Formula; Space group; Method; Volume [Å³/atom]; measured
NiSi3P4; I-42m; r²SCAN; 17.3; volume = 17.22 Å³/atom (diffraction)